Computed values

monoclinic ordered Sr₀.₅Ca₀.₅O₂ (space group C2/m) | r²SCAN+D4 (remark: doubtful: it relaxed to a cell whose proportions differ from the given one's by over 8%) | calculated direct gap E_g,dir: 3.004 eV
monoclinic ordered Hg₀.₄Zn₀.₆Se₀.₆Te₀.₄ (space group Cm), (010) facet, 4.2 Å thick | hybrid DFT (HSE06) | calculated direct gap E_g,dir: 2.575 eV
orthorhombic ZrSnSe₄ (space group Imm2) | vdW-DF-cx | calculated direct gap E_g,dir: 0.687 eV
orthorhombic ordered PbS₀.₇₅Se₀.₂₅ (space group Pmmn) | hybrid DFT (HSE06) | calculated direct gap E_g,dir: 0.855 eV
hexagonal Be₃N₂ (space group P6₃/mmc) | BLYP | calculated direct gap E_g,dir: 5.160 eV; vs observed: Be3N2 (Ia-3): band gap 3.8 eV (film, ellipsometry)
monoclinic PbTiO₃ (space group C2/m), (010) facet, 5.7 Å thick | DFT (r2SCAN) | calculated direct gap E_g,dir: 2.739 eV
monoclinic InSb₃S₆ (space group P2₁/m), 2D form, number of layers: 2 | HSE06+D3(BJ) (remark: doubtful: the cells may differ in a second way, such as a distortion that only some of them made, so their differences needn't come from the stated change) | calculated direct gap E_g,dir: 1.733 eV
rhombohedral Ca₂AuO₂Br (space group R-3m), (11-20) facet, 9.4 Å thick | DFT (LDA) | calculated direct gap E_g,dir: 2.221 eV
monoclinic CuIrS₂ (space group C2/m), (100) facet, 5.8 Å thick | DFT (r2SCAN) (remark: doubtful: the cells may differ in a second way, such as a distortion that only some of them made, so their differences needn't come from the stated change) | calculated direct gap E_g,dir: 0.736 eV
rhombohedral Sr₂AsCl (space group R-3m), (11-20) facet, 11.1 Å thick | r²SCAN+D3(BJ)+SOC | calculated direct gap E_g,dir: 1.100 eV
BeTl2GeTe4 (space group I-42m), (001) surface, 9.8 Å film | HSEsol | calculated direct gap E_g,dir: 0.849 eV
tetragonal BaSr₂Sc₂O₆ (space group I4/mmm), (101) facet, 12.0 Å thick | HSEsol | calculated direct gap E_g,dir: 3.898 eV
orthorhombic In₂S₃ (space group Imm2), (100) facet, 11.8 Å thick | hybrid DFT (HSE06) | calculated direct gap E_g,dir: 2.852 eV; vs observed: bulk In2S3 (β, tetragonal, spinel type, I41/amd): smallest direct gap 2.03 eV
monoclinic ordered Cd₀.₅Zn₀.₅GeO₃ (space group C2/c), (001) facet, 5.3 Å thick | BEEF-vdW | calculated direct gap E_g,dir: 1.011 eV
LiLa2SbO6 (space group P21/c), (010) surface, 5.7 Å film | vdW-DF-cx | calculated direct gap E_g,dir: 2.640 eV
orthorhombic YTaN₂O (space group Pmc2₁) | DFT-PBEsol | calculated direct gap E_g,dir: 1.647 eV; vs observed: YTaN2O (alloy, Pnma): band gap 2.1 eV (diffuse reflectance)
monoclinic Pb₂HgS₃ (space group C2/m), (001) facet, 12.0 Å thick | HISS+SOC | calculated direct gap E_g,dir: 1.961 eV
Zr2SSe3 (space group Pmn21) | HSEsol | calculated direct gap E_g,dir: 1.179 eV
orthorhombic Bi₂S₂Se (space group Immm), (010) facet, 8.3 Å thick | hybrid DFT (HSE06) | calculated direct gap E_g,dir: 1.364 eV
CuAsSe2, (100) film, about 8 Å thick (on the ordered crystal's own axes), with P for the outermost As | HISS | calculated direct gap E_g,dir: 1.291 eV
orthorhombic YSc₂N₃ (space group Cmcm), (100) facet, 5.7 Å thick | hybrid DFT (HSE06) | calculated direct gap E_g,dir: 2.198 eV
Y₂NBi, (100) thin film, thickness: approx. 11 Å, indexing: ordered cell, substitution: Lu for outermost Y | hybrid DFT (HSE06) (remark: doubtful: the k-points may have missed a band edge, or a crossing of bands) | calculated direct gap E_g,dir: 0.160 eV
tetragonal MgIn₂Po₄ (space group I-42m), (101) facet, 5.7 Å thick | DFT (r2SCAN) | calculated direct gap E_g,dir: 1.623 eV
Ag3PTe4 (space group Pmn21), (110) surface, 11.3 Å film | hybrid DFT (HSE06) | calculated direct gap E_g,dir: 1.528 eV
Cs4PtO4 (space group I4/m), (001) surface, 8.8 Å film | hybrid DFT (HSE06) | calculated direct gap E_g,dir: 1.111 eV
orthorhombic Si₂CGe (space group Fmm2), (100) facet, 3.5 Å thick | hybrid DFT (HSE06) | calculated direct gap E_g,dir: 0.702 eV
monoclinic MgZn₂O₃ (space group Cc), (010) facet, 14.5 Å thick | DFT (r2SCAN) | calculated direct gap E_g,dir: 2.147 eV; vs observed: MgZn2O3 (alloy, P63mc): band gap 3.99 eV (film, optical transmission)
SrAg2GeS4 (space group Pmn21), (110) surface, 10.6 Å film | HSEsol | calculated direct gap E_g,dir: 2.944 eV
hexagonal NaBeP (space group P6₃/mmc), (11-20) facet, 5.5 Å thick | hybrid DFT (HSE06) | calculated direct gap E_g,dir: 2.385 eV
LiO2Cl (space group P42/ncm), sheet, 1 layer | HSE12s | calculated direct gap E_g,dir: 5.733 eV
Cd3Zn2SeTe4 (space group Imm2), (010) surface, 6.6 Å film | hybrid DFT (HSE06) | calculated direct gap E_g,dir: 1.968 eV
monoclinic KCNSe (space group P2₁/c), (010) facet, 11.2 Å thick | HSE12 | calculated direct gap E_g,dir: 4.919 eV